DFT results

A (010) slab of ordered Ga0.25Al0.75As in Cm (8.0-Å-thick slab) was studied in r2SCAN meta-GGA, where its electron affinity (EA) equals 3.76 eV. Mg3Ag5 in C222 was studied in PET-OMAD-S (machine-learned potential), where its V/N equals 17.3 Å³ per atom. Within DFT-LDA, a (110) slab of Si in Ia-3 (film thickness: 9.4 Å, termination: H) is found to have a valence band maximum below the vacuum level of 4.66 eV. Measurements on SrCO3 (Pnma) find a volume of 12.76 Å³/atom (diffraction). SrCO3 in Pnma was studied in DFT (PBE), where its V/N equals 14.9 Å³ per atom. Within DFT (PBE), a (110) slab of hafnon (HfSiO4) (7.0-Å-thick slab) is found to have a valence band maximum below the vacuum level of 7.82 eV. A (11-20) slab of BiSb in R3m (6.7-Å-thick slab) was studied in PET-OMAD-S (machine-learned potential), where its surface formation energy equals 0.59 J/m2. A (100) slab of BaBiO2Cl in Cmcm (8.7-Å-thick slab) was studied in r2SCAN meta-GGA, where its valence band maximum below the vacuum level equals 4.91 eV. A (11-20) slab of CdPbSeTe in P3m1 (6.9-Å-thick slab) was studied in optB88-vdW (remark: doubtful: it includes the strain energy of another functional's geometry), where its surface formation energy equals 0.26 J/m2.